According to GGA-PBE, magnesium metagermanate [C2/c, no. 15] has a V/N of 12.2 Å³ per atom. In the lab, it shows a volume of 10.88 Å³/atom (293 K, diffraction).